Calculated properties

FeLiCs2C6N6 (Fm-3m) by DFT-r2SCAN → density of states within about 0.4 eV of the Fermi level 0.249 states/eV per atom, spin polarisation near the Fermi level -99.99 %, largest spin moment on one atom 0.902 μB
Ta4IrCu3 (Pmmm), +0.75% uniaxial strain along [010] by SG4 → density of states within about 0.2 eV of the Fermi level 0.740 states/eV per atom, energy relative to the unstrained cell 0.226 meV/atom, uniaxial stress, positive in tension 0.793 GPa
Hf4TiSe8Te2 (P3m1) by r2SCAN+rVV10 → volume 25.7 Å³ per atom
PbVO2H (P4/mmm) by rSCAN (remark: doubtful: it includes the strain energy of another functional's geometry) → formation energy -1.41 eV per atom
ordered SnHgSe0.5Te1.5 (I4/mmm) by DFT-r2SCAN → volume 28.9 Å³ per atom
WGaInO6 (P-31c) by DFT-HSE06 (remark: doubtful) → hole mass (harmonic mean over directions) 1.825 m_e
A15 niobium stannide by MACE-MPA-0 (machine-learned potential) → volume 19.0 Å³ per atom; vs measured: volume = 18.33 Å³/atom (diffraction)
ordered Ni2Ge0.5Si0.5 (P4/mmm) by PBEsol+DMFT → calculated band gap 0.00 eV
YNaRbCsCl6 (F-43m), (001) plane strained biaxially by -1.6% by DFT-r2SCAN → energy relative to the unstrained cell 3.373 meV/atom, mean in-plane stress, positive in tension -0.950 GPa
Nb8Ta (I4/mmm) by MACE-MPA-0 (machine-learned potential) → volume 18.3 Å³ per atom
Pd3SeS5 (R3), (0001) plane strained biaxially by -1% by r2SCAN+D3(BJ) → volume 17.8 Å³ per atom
ordered GaSe0.75S0.25 (Cm), +0.75% shear deformation between [010] and [100] by r2SCAN+D3(BJ) → hole mass (harmonic mean over directions) 0.359 m_e, energy relative to the unstrained cell 0.054 meV/atom, shear stress 0.088 GPa